{"compound": "Ni2SeS", "space_group": "No. 187", "method": "DFT (PBEsol)", "elastic constant C13 [GPa]": 112.6, "elastic constant C33 [GPa]": 211.9, "elastic constant C44 [GPa]": 3.17, "Poisson's ratio (Hill average)": 0.454}
{"compound": "RbAu", "space_group": "Pm-3m", "method": "PBE+D3(BJ)", "volume [Å³ per atom]": 34, "lab value": "volume = 34.41 Å³/atom (293 K, diffraction)"}